Simulation summary

Crystal, Symmetry, Method, Remark, E_f [eV/atom], experimental value
iridarsenite (IrAs₂), -, BLYP, -, -0.37, -
La₂O₂(SO₄), "C2/c, No. 15", r2SCANh, -, -2.99, -
delta-TiH2, Fm-3m, BEEF-vdW, -, -0.39, "formation enthalpy -144 kJ/mol, or -0.497 eV/atom (cubic, 298 K)"
fergusonite LaNbO4, C2/c, revPBE+D3, -, -3.08, -
zincblende GaP, -, optB86b-vdW, -, -0.41, "formation enthalpy -102.5 kJ/mol, or -0.5312 eV/atom (zincblende, 300 K)"
orthorhombic PtSi, -, GGA-PBE, -, -0.67, formation enthalpy -120 kJ/mol (298.15 K)
CrP4, C2/c, HSE, -, -0.28, -
TlPbI3, Cmcm, vdW-DF2, -, -0.75, -
SbSeI, "Pnma, No. 62", revPBE+D3, -, -0.33, "formation enthalpy -77.31 kJ/mol (powder, 298 K, electromotive force)"
β-SiC, -, vdW-DF2, -, -0.12, "formation enthalpy -62.7 kJ/mol (3C, 298 K)"
NaCl-type YbS, -, OFR2, -, -2.31, formation enthalpy -97.9 kcal/mol (298 K)
paraelectric SbSI, -, RPBE, it relaxed far from the starting structure, -0.32, "SbSI (phase not stated): formation enthalpy -25.4 kcal/mol, or -0.367 eV/atom (vapour pressure measurement)"